SevenNet-0 (machine-learned potential) gives Bi2TaSbO8 (Cm, No. 8) (+1.5% biaxial strain in the (010) plane, other dimensions held) a total energy per atom referenced to zero strain of 2.720 meV/atom and a mean in-plane stress (negative in compression) of 1.968 GPa.
HSE06@PBE predicts that AlB3N4 (Pmm2, No. 25) has a calculated bandgap energy of 4.57 eV.
PET-OMAD-S (machine-learned potential) gives α-titanium (+1.5% uniaxial strain along [1-100]) a lowest zone-centre optic mode frequency (negative when imaginary) of 114.4 cm⁻¹.
DFT (PBE) gives WSe3 (tungsten triselenide) (Pm-3m, No. 221) (remark: doubtful: it includes the strain energy of another functional's geometry) a total energy with respect to the P4/ncc structure of 283.1 meV/atom.
r2SCAN meta-GGA gives bcc vanadium an atomic volume of 13.3 Å³ per atom. As measured, it has a volume of 13.78 Å³/atom (diffraction).
PET-OMAD-S (machine-learned potential) gives MgS (magnesium sulfide) (P6_3mc, No. 186) an atomic volume of 22.5 Å³ per atom. Experimentally, MgS (Fm-3m) has a volume of 17.61 Å³/atom (diffraction).
PBE0@PBE gives KAuC2N2 (R-3, No. 148) a calculated min. direct gap of 4.594 eV.
revPBE predicts that PtCu2 (P-3m1) (+1.5% biaxial strain in the (0001) plane) has an atomic volume of 14.0 Å³ per atom.